Simulation summary

In experiments on Cs2AgSbCl6 (Fm-3m), the volume is 30.32 Å³/atom (213 K, diffraction). Calculations on Cs2AgSbCl6 double perovskite with PET-OMat-S (machine-learned potential) yield a volume of 31.8 Å³ per atom. Measurements on MnGa2Se4 (I-4) find a volume of 24.76 Å³/atom (diffraction). With PBEsol, we obtain for MnGa2Se4 (I-4, No. 82) a volume of 24.1 Å³ per atom. In the lab, SrCaSn (Pnma) shows a volume of 35.12 Å³/atom (diffraction). Calculations on SrCaSn (Pnma, No. 62) with PBEsol yield a volume of 33.8 Å³ per atom. With PET-OMat-S (machine-learned potential), we obtain for MgZr2Rh3 (P4/mmm) a volume of 17.2 Å³ per atom.